Simulation summary

Within r2SCAN meta-GGA, a (100)-oriented tetragonal Ga2BAs3 surface (space group I-4m2) (d_slab = 7.5 Å) is found to have an ionization potential of 4.79 eV.
Within r2SCAN meta-GGA, a (100)-oriented monoclinic ZrS2 surface (space group P2_1/m) (d_slab = 14.4 Å) is found to have an ionization potential of 6.28 eV. Measurements on ZrS2 (P-3m1) find an ionisation energy of 6.9 eV (single crystal, (001) face, photoemission threshold).
Within HISS+SOC, the (010) surface of ZnSnAsSb (space group Cc) (12.9 Å film) is found to have an ionization potential of 5.15 eV.
Within DFT (PBEsol), a (010)-oriented monoclinic SrCF surface (space group C2/m) (d_slab = 8.1 Å) is found to have an ionization potential of 4.64 eV.
a (001)-oriented orthorhombic Ca2BN2Cl surface (space group Pnma) (d_slab = 13.4 Å) was studied in r2SCAN meta-GGA, where its ionization potential equals 2.83 eV.
a (11-20)-oriented trigonal TlCdInBr6 surface (space group P312) (d_slab = 3.5 Å) was studied in SG4, where its ionization potential equals 6.88 eV.
Within DFT (PBEsol), a (001)-oriented orthorhombic Y2Se3 surface (space group Fddd) (d_slab = 18.1 Å) is found to have an ionization potential of 5.14 eV.
Within r2SCAN meta-GGA, a 2D sheet of Ac2SnAt2 is found to have an ionization potential of 4.54 eV.
a (010)-oriented monoclinic SrZrPdTe3 surface (space group P2_1/m) (d_slab = 8.2 Å) was studied in DFT (PBEsol), where its ionization potential equals 4.34 eV.
Within SCAN+rVV10, a 2D sheet of orthorhombic PtS2 (space group Pbca) (1-layer slab) is found to have an ionization potential of 5.92 eV.
a (100)-oriented orthorhombic ordered Ga0.2Al0.8P0.2As0.8 surface (space group Imm2) (d_slab = 8.0 Å) was studied in DFT-LDA, where its ionization potential equals 5.45 eV.
Within HSE06@PBE, a 2D sheet of rhombohedral BiSbSe2Te (space group R3m) (1-layer slab) is found to have an ionization potential of 5.86 eV.
a (11-20)-oriented hexagonal CuZnAs surface (space group P6_3mc) (d_slab = 4.1 Å) was studied in r²SCAN+SOC, where its ionization potential equals 5.87 eV.
Within r²SCAN+D3(BJ), a 2D sheet of monoclinic As2O3 (space group C2) (N = 4 layers) is found to have an ionization potential of 6.12 eV.
Within DFT-LDA, the (100) surface of Cd2HgS2Te (space group I-4m2) (4.3 Å film) is found to have an ionization potential of 5.53 eV.
Within MS1, a (110)-oriented orthorhombic ordered Cd0.5Zn0.5S0.5Se0.5 surface (space group Pmn2_1) (d_slab = 14.0 Å) is found to have an ionization potential of 5.92 eV.
Within DFT (PBEsol), a (100)-oriented tetragonal ordered CdSn0.5Ge0.5As2 surface (space group I-42m) (d_slab = 5.9 Å) is found to have an ionization potential of 5.12 eV.
The (010) surface of YbTaO4 (space group P2/c) (10.7 Å film) was studied in HSE06 hybrid DFT (remark: 4f levels left out), where its ionization potential equals 8.85 eV.
The (010) surface of NaAuSe2 (space group P21/c) (12.5 Å film) was studied in r2SCAN meta-GGA, where its ionization potential equals 5.01 eV.
The (11-20) surface of TlO3Cl (space group R3m) (11.9 Å film) was studied in HSEsol, where its ionization potential equals 7.68 eV.
Within HSE06 hybrid DFT, the (010) surface of AgGaS2 (space group Pna21) (11.9 Å film) is found to have an ionization potential of 6.64 eV.
Within HISS, a 2D sheet of monoclinic W2SnS5Te (space group Cm) (1-layer slab) (remark: doubtful) is found to have an ionization potential of 6.36 eV.
a (100)-oriented orthorhombic TlHgCl3 surface (space group Pnma) (d_slab = 9.1 Å) was studied in HSE06 hybrid DFT, where its ionization potential equals 7.33 eV.
The (001) surface of KICl2 (space group C2/c) (13.0 Å film) was studied in DFT (PBEsol), where its ionization potential equals 6.34 eV.
Within DFT (PBEsol), the (100) surface of CuInTe2 (space group Pmn21) (8.8 Å film) is found to have an ionization potential of 4.66 eV.
a (100)-oriented monoclinic K2AgAuS2 surface (space group C2/m) (d_slab = 12.1 Å) was studied in r2SCAN meta-GGA, where its ionization potential equals 4.25 eV.
Within HSE06 hybrid DFT, a (101)-oriented tetragonal GdNbO4 surface (space group I4_1/a) (d_slab = 14.2 Å) is found to have an ionization potential of 6.32 eV.
Within MS0, a (010)-oriented orthorhombic LaGaSe2 surface (space group Pmc2_1) (d_slab = 11.6 Å) is found to have an ionization potential of 3.30 eV.
Within r2SCAN meta-GGA, a (100)-oriented tetragonal ordered CdSn0.5Si0.5As2 surface (space group I-4) (d_slab = 14.9 Å) is found to have an ionization potential of 4.92 eV.
Within DFT (PBEsol), a (001)-oriented orthorhombic SrCuS2 surface (space group Cmcm) (d_slab = 4.5 Å) is found to have an ionization potential of 4.96 eV.
Within DFT (PBEsol), a (110)-oriented orthorhombic Sr2MgBi2 surface (space group Cmc2_1) (d_slab = 4.7 Å) is found to have an ionization potential of 3.78 eV.
a (010)-oriented orthorhombic ordered Cd0.4Hg0.6S0.6Se0.4 surface (space group Imm2) (d_slab = 8.5 Å) was studied in r2SCAN meta-GGA, where its ionization potential equals 5.77 eV.